At the PBEsol level, CuPt-ordered AsGa2P (on the lattice of Al2PAs) (remark: without LO-TO splitting) shows a highest optical phonon frequency at Γ of 344 cm^-1.
At the PBEsol level, CoNiSi4 (P4/mmm, tetragonal) (-2% biaxial strain in the (001) plane) (remark: without LO-TO splitting) shows a highest optical phonon frequency at Γ of 427 cm^-1.
According to PET-OMAD-S+D3(BJ) (machine-learned potential), BaSc2Si2 (P4mm) (remark: without LO-TO splitting) has a highest optical phonon frequency at Γ of 367 cm^-1.
According to MACE-MPA-0 (machine-learned potential), Ge2HfO6Ti (P4/mmm, tetragonal) (remark: without LO-TO splitting) has a highest optical phonon frequency at Γ of 776 cm^-1.
According to MACE-MPA-0 (machine-learned potential), HfO6Sr2Zr (C2/m, monoclinic) (remark: without LO-TO splitting) has a highest optical phonon frequency at Γ of 763 cm^-1.
As measured, Si0.5Ge0.5 (diamond-type random alloy, Fd-3m) has a highest zone-centre phonon of 490 cm⁻¹ (film, 300 K, Raman scattering). According to PBEsol, GeSi (I-4m2, tetragonal) (-2.4% biaxial strain in the (001) plane) (remark: without LO-TO splitting) has a highest optical phonon frequency at Γ of 487 cm^-1.
According to PET-MAD-S 1.6 (machine-learned potential), Si3Zr (I4/mmm, tetragonal) (remark: without LO-TO splitting) has a highest optical phonon frequency at Γ of 341 cm^-1.
At the SevenNet-l3i5+D3(BJ) (machine-learned potential) level, a 2D sheet of gallium(II) telluride (+6% biaxial strain in its plane) (remark: without LO-TO splitting) shows a highest optical phonon frequency at Γ of 244 cm^-1.
At the PBE level, Pb2TiSnO6 (Pmm2) (remark: without LO-TO splitting) shows a highest optical phonon frequency at Γ of 691 cm^-1.
According to MACE-MPA-0 (machine-learned potential), Al3Pd3Sc2 (P-4m2, tetragonal) (remark: without LO-TO splitting) has a highest optical phonon frequency at Γ of 324 cm^-1.
At the PBE+D3(BJ) level, Pt3S2Se4 (C2/m, monoclinic) (-2.4% biaxial strain in the (001) plane, other dimensions held) (remark: without LO-TO splitting) shows a highest optical phonon frequency at Γ of 329 cm^-1.
At the PBE level, NaCl-type scandium monosulfide (+1.5% biaxial strain in the (111) plane) (remark: without LO-TO splitting) shows a highest optical phonon frequency at Γ of 295 cm^-1.
According to MACE-MPA-0 (machine-learned potential), N2ScY (P4/mmm, tetragonal) (remark: without LO-TO splitting) has a highest optical phonon frequency at Γ of 518 cm^-1.
At the PBEsol level, Al3As2GaSb2 (Pm, monoclinic) (remark: without LO-TO splitting) shows a highest optical phonon frequency at Γ of 347 cm^-1.
As measured, HgTe (zinc blende, F-43m) has a highest zone-centre phonon of 116 cm⁻¹ (film, 1.5 K, resonant Raman scattering). According to Stillinger-Weber (force field), mercuric telluride (F-43m, cubic) (+2.4% uniaxial strain along [001], other dimensions held) (remark: without LO-TO splitting) has a highest optical phonon frequency at Γ of 167 cm^-1.
According to MACE-MPA-0 (machine-learned potential), 4H-gold (remark: without LO-TO splitting) has a highest optical phonon frequency at Γ of 132 cm^-1.